Computed values

rhombohedral Hf2Ta3Pt in R-3m, No. 166, constrained to the Hf2V3Pt lattice by PBEsol → frequency of the lowest Γ-point optical mode (negative values denote imaginary frequencies) 93.08 1/cm
orthorhombic In3Ga2AsP4 in Imm2, No. 44 by r²SCAN → volume per atom 24.0 Å^3/atom
HfTaW2C4 in Cmmm by MS0 → heat of formation -0.14 eV per atom
tetragonal barium metaantimonate in P4/mmm, No. 123, (001) plane strained biaxially by +1% by HSE06 → frequency of the lowest Γ-point optical mode (negative values denote imaginary frequencies) 122.5 1/cm
cubic Ca6ZrSe2S6 in Fm-3m, No. 225 by r²SCAN → hole effective mass (harmonic mean over directions) 0.644 m0
monoclinic AuAsTe4 in C2/m, No. 12 by PET-OMat-S (machine-learned potential) → volume per atom 27.8 Å^3/atom
trigonal Li2CrO2 in P-3m1, No. 164 by PBEsol+U (remark: not the ground state) → theoretical bandgap 0.00 eV
rhombohedral mercury monoxide in R3m, No. 160 by SCAN+rVV10 → volume per atom 17.2 Å^3/atom; vs experimental value: HgO (Imm2): volume 16.13 Å³/atom (diffraction)
monoclinic Ca2HfZrP4 in P2/m, No. 10 by BEEF-vdW → heat of formation -1.28 eV per atom
Ta4GaSi in I422 by WC → heat of formation -0.40 eV per atom
tetragonal Y3Mg2Al in P4/mmm, No. 123 by r²SCAN → bulk resistivity at room temperature 57.2 uOhm cm
K2NaIBr2 in Immm by HSE06 → theoretical bandgap 4.68 eV
tetragonal SnSi9 in I-4, No. 82, constrained to the GeSi9 lattice by PBEsol → mean nearest-neighbor separation 2.341 Å, mean bond length between the Sn site and its 4 nearest neighbours 2.535 Å
rhombohedral In3Al2NSb4 in R3m, No. 160 by LDA → D(E) averaged from about 0.2 eV below to about 0.2 eV above E_F 0.164 states/eV per atom
hexagonal Ti4ZnInO2 in P-6m2, No. 187, (10-10) plane strained biaxially by -2.4% by PBEsol → volume per atom 13.0 Å^3/atom
PbMgBiH in P4/nmm by LDA → D(E) averaged from about 0.2 eV below to about 0.2 eV above E_F 0.113 states/eV per atom
orthorhombic Hf2Ta2CN in Cmmm, No. 65 by r2SCAN+SOC → D(E) averaged from about 0.2 eV below to about 0.2 eV above E_F 0.395 states/eV per atom
orthorhombic KIn2 in Imma, No. 74 by SOGGA → heat of formation -0.11 eV per atom
baddeleyite-type TiO2 in P21/c, +3% biaxial strain in the (001) plane by PBEsol → energy relative to the unstrained structure 19.48 meV atom⁻¹, average in-plane stress (tensile positive) 9.456 GPa
SnPtS2TeSe in C2/m, +1.2% uniaxial strain along [010] by rVV10 → frequency of the lowest Γ-point optical mode (negative values denote imaginary frequencies) 60.89 1/cm
rhombohedral La2InFeO6 in R-3, No. 148 by SevenNet-l3i5 (machine-learned potential) (remark: not the ground state) → frequency of the lowest Γ-point optical mode (negative values denote imaginary frequencies) 51.55 1/cm
trigonal Ag2GeSTe2 in P3m1, No. 156 by PBEsol → heat of formation -0.05 eV per atom
rhombohedral Lu2PbBr2 in R-3m, No. 166 by r2SCAN+D3(BJ) → heat of formation -1.43 eV per atom
orthorhombic Ge2Sn in Imm2, No. 44 by vdW-DF-cx → theoretical bandgap 0.00 eV
SrCaPb2TeSe2S in Pm by HSEsol → theoretical bandgap 2.04 eV
tetragonal TaCuRhZn in I-4m2, No. 119 by r2SCAN+rVV10 → heat of formation -0.22 eV per atom
Sc6WO12 in R-3 by MACE-MPA-0 (machine-learned potential) → volume per atom 11.7 Å^3/atom; vs experimental value: volume 11.66 Å³/atom (diffraction)
rhombohedral PbSiCSn in R3m, No. 160 by PBEsol → single-crystal elastic constant C13 21.03 GPa, single-crystal elastic constant C33 111.4 GPa, single-crystal elastic constant C44 4.50 GPa, VRH Poisson's ratio 0.370
Sc3InN4 in Pmmm by r²SCAN → distance from Sc to its farthest first-shell neighbor 2.280 Å
tetragonal Ga3AlN4 in I-42m, No. 121, uniaxial strain ∥ [001]: -3% by r²SCAN (remark: without LO-TO splitting) → highest optical phonon frequency at Γ 723 1/cm
orthorhombic IrSn in Pnma, No. 62, constrained to the IrGe lattice by PET-OMat-S (machine-learned potential) → maximum phonon frequency at Γ (simulation cell) 273.9 1/cm
rhombohedral ZrMoS4 in R3m, No. 160 by GFN1-xTB (tight binding) (remark: doubtful: it relaxed to a cell whose proportions differ from the given one's by over 8%; without LO-TO splitting) → highest optical phonon frequency at Γ 366 1/cm